{"formula": "tetragonal LaOCl", "xc": "r2SCAN", "volume [Å³ per atom]": 19.6, "observed": "volume 19.46 Å³/atom (diffraction)"}
{"formula": "SnSiTe5", "sg": "No. 82", "xc": "r2SCAN", "volume [Å³ per atom]": 32.2}